optB88-vdW run on Pb5Sn3 [R3m, no. 160] finished: electronic density of states near the Fermi level (within about 0.2 eV) = 0.232 states/eV per atom
rMS-RPBEl run on ZnPt2In [Pmm2] finished: electronic density of states near the Fermi level (within about 0.2 eV) = 0.265 states/eV per atom, average v_F = 10.76 10⁵ m/s
DFT-PBEsol run on Cu3Te2 [R32, no. 155] finished: electronic density of states near the Fermi level (within about 0.2 eV) = 0.636 states/eV per atom, elastic tensor component C11 = 133.4 GPa, elastic tensor component C12 = 73.79 GPa, elastic tensor component C13 = 54.24 GPa, elastic tensor component C33 = 86.20 GPa, elastic tensor component C44 = -2.69 GPa
DFT (LDA) run on RhIrAl2 [Fm-3m, no. 225] finished: electronic density of states near the Fermi level (within about 0.2 eV) = 0.325 states/eV per atom, average v_F = 4.506 10⁵ m/s, Voigt–Reuss–Hill shear modulus = 101.9 GPa, polycrystalline Young's modulus (Hill) = 268.0 GPa, elastic tensor component C11 = 334.7 GPa, elastic tensor component C12 = 195.3 GPa
BLYP run on Ni2In3 [P-3m1, no. 164] finished: electronic density of states near the Fermi level (within about 0.2 eV) = 0.336 states/eV per atom
DFT (LDA) run on ordered In0.75Al0.25Sb0.5As0.5 [R3m, no. 160], -1.2% biaxial strain in the (0001) plane finished: electronic density of states near the Fermi level (within about 0.2 eV) = 0.038 states/eV per atom
DFT-r2SCAN run on ScAuAg [I4mm], -1% uniaxial strain along [110] finished: electronic density of states near the Fermi level (within about 0.2 eV) = 0.345 states/eV per atom, average v_F = 5.769 10⁵ m/s, total energy per atom referenced to zero strain = 1.067 meV atom⁻¹, stress along the uniaxial loading direction (positive for tension) = -1.833 GPa
AM05 run on Zr2NbMoN4 [Pmm2, no. 25] finished: electronic density of states near the Fermi level (within about 0.2 eV) = 0.440 states/eV per atom
DFT-PBEsol run on La2AsTe [R-3m, no. 166], -0.5% biaxial strain in the (11-20) plane finished: electronic density of states near the Fermi level (within about 0.2 eV) = 0.438 states/eV per atom, average v_F = 5.469 10⁵ m/s, total energy per atom referenced to zero strain = 0.571 meV atom⁻¹, avg. in-plane stress (+ = tension) = -0.613 GPa
DFT-r2SCAN run on Al2BiSbTe4 [P2/m, no. 10], on the lattice of Al2BiAsTe4 finished: electronic density of states near the Fermi level (within about 0.2 eV) = 0.419 states/eV per atom
DFT-PBEsol run on PdPtNi2 [P4/mmm], on the lattice of FePtNi2 finished: electronic density of states near the Fermi level (within about 0.2 eV) = 1.534 states/eV per atom, average v_F = 2.803 10⁵ m/s, spin polarisation near the Fermi level = -49.04 %, highest spin magnetic moment among all atomic sites = 0.671 μ_B
DFT-r2SCAN run on ScTiCo4 [F-43m, no. 216] finished: electronic density of states near the Fermi level (within about 0.2 eV) = 1.046 states/eV per atom
r²SCAN+SOC run on BaMgPtGe2 [I-4m2, no. 119] finished: electronic density of states near the Fermi level (within about 0.2 eV) = 0.393 states/eV per atom
DFT-PBEsol run on Sn3PbSi2 [Imm2, no. 44], +3.6% biaxial strain in the (100) plane, other dimensions held finished: electronic density of states near the Fermi level (within about 0.2 eV) = 0.163 states/eV per atom, total energy per atom referenced to zero strain = 24.90 meV atom⁻¹, avg. in-plane stress (+ = tension) = 3.274 GPa
r²SCAN+SOC run on ZnPd2Al4 [Cmmm, no. 65] finished: electronic density of states near the Fermi level (within about 0.2 eV) = 0.198 states/eV per atom
DFT-r2SCAN run on ZrRuAg2 [I4/mmm, no. 139] finished: electronic density of states near the Fermi level (within about 0.2 eV) = 0.374 states/eV per atom, average v_F = 3.993 10⁵ m/s, ħω_p (directional average) = 3.444 eV, in-plane Drude plasma frequency = 3.047 eV, ω_p ∥ c = 4.124 eV, (ρλ)_avg over directions = 21.60 10⁻¹⁶ Ω m²
DFT (LDA) run on ZrTiZnIn [P4mm, no. 99] finished: electronic density of states near the Fermi level (within about 0.2 eV) = 0.868 states/eV per atom, average v_F = 2.607 10⁵ m/s
v2-sregTM run on tetragonal diiron boride, at 8 GPa finished: electronic density of states near the Fermi level (within about 0.2 eV) = 0.600 states/eV per atom, spin polarisation near the Fermi level = -14.58 %, highest spin magnetic moment among all atomic sites = 2.074 μ_B; vs observed: Fe2B (tetragonal CuAl2-type, I4/mcm) at ambient pressure: ordered moment 1.9 μB (for Fe)
PBEsol+D3(BJ) run on Cu2HgGeS2Te2 [Fmm2, no. 42], +1.6% biaxial strain in the (010) plane finished: electronic density of states near the Fermi level (within about 0.2 eV) = 0.124 states/eV per atom, total energy per atom referenced to zero strain = 3.910 meV atom⁻¹, avg. in-plane stress (+ = tension) = 1.793 GPa
DFT-HSE06 run on YZn2Si [Amm2], on the lattice of YZn2Ga finished: electronic density of states near the Fermi level (within about 0.2 eV) = 0.260 states/eV per atom
DFT (LDA) run on ordered In0.5Ga0.5P0.5Sb0.5 [R3m, no. 160] finished: electronic density of states near the Fermi level (within about 0.2 eV) = 0.143 states/eV per atom
DFT-PBEsol run on Zr4Si2CN [P-3m1, no. 164], on the lattice of Ti4Si2CN finished: electronic density of states near the Fermi level (within about 0.2 eV) = 0.305 states/eV per atom
DFT-HSE06 run on Ca2La2Rh [P4/mmm, no. 123] finished: electronic density of states near the Fermi level (within about 0.2 eV) = 0.753 states/eV per atom
DFT-PBEsol run on Ti4PAsBiSb [P2/m, no. 10], +3% biaxial strain in the (001) plane finished: electronic density of states near the Fermi level (within about 0.2 eV) = 0.623 states/eV per atom, total energy per atom referenced to zero strain = 15.30 meV atom⁻¹, avg. in-plane stress (+ = tension) = 4.319 GPa
SOGGA11 run on TiPd2 [I4/mmm, no. 139], -3% uniaxial strain along [001] finished: electronic density of states near the Fermi level (within about 0.2 eV) = 0.741 states/eV per atom, average v_F = 3.036 10⁵ m/s, total energy per atom referenced to zero strain = 5.907 meV atom⁻¹, stress along the uniaxial loading direction (positive for tension) = -3.984 GPa
HSE12s run on TaAlB4 [P6/mmm, no. 191] finished: electronic density of states near the Fermi level (within about 0.2 eV) = 0.111 states/eV per atom, Voigt–Reuss–Hill shear modulus = 191.2 GPa, polycrystalline Young's modulus (Hill) = 455.0 GPa, elastic tensor component C11 = 705.7 GPa, elastic tensor component C12 = 115.0 GPa, elastic tensor component C13 = 39.96 GPa
DFT-PBEsol run on Ir2CuZn [P4mm, no. 99] finished: electronic density of states near the Fermi level (within about 0.2 eV) = 0.711 states/eV per atom, average v_F = 3.627 10⁵ m/s, Voigt–Reuss–Hill shear modulus = 100.7 GPa, polycrystalline Young's modulus (Hill) = 262.0 GPa, elastic tensor component C11 = 426.2 GPa, elastic tensor component C12 = 127.8 GPa
DFT-r2SCAN run on Pd2AuAgSn [P3m1, no. 156] finished: electronic density of states near the Fermi level (within about 0.2 eV) = 0.420 states/eV per atom, ħω_p (directional average) = 6.288 eV, in-plane Drude plasma frequency = 6.732 eV, ω_p ∥ c = 5.289 eV, (ρλ)_avg over directions = 11.12 10⁻¹⁶ Ω m², basal-plane resistivity scaling figure of merit (ρ_0λ) = 9.968 10⁻¹⁶ Ω m²
DFT-PBEsol run on Sc2HfGaC [P4/mmm, no. 123] finished: electronic density of states near the Fermi level (within about 0.2 eV) = 0.379 states/eV per atom, Voigt–Reuss–Hill shear modulus = 98.05 GPa, polycrystalline Young's modulus (Hill) = 233.0 GPa, elastic tensor component C11 = 272.0 GPa, elastic tensor component C12 = 36.74 GPa, elastic tensor component C13 = 44.69 GPa
BEEF-vdW run on Ru5Rh3 [Amm2, no. 38] finished: electronic density of states near the Fermi level (within about 0.2 eV) = 1.107 states/eV per atom
DFT-HSE06 run on TiNi4Ga [F-43m, no. 216], on the lattice of ZrNi4Ga finished: electronic density of states near the Fermi level (within about 0.2 eV) = 0.509 states/eV per atom
TM run on ordered Ta1.5Nb1.5Pt [R32, no. 155] (remark: doubtful: the average over energy may be far from the value at the Fermi level itself, and can even change the other way) finished: electronic density of states near the Fermi level (within about 0.2 eV) = 1.181 states/eV per atom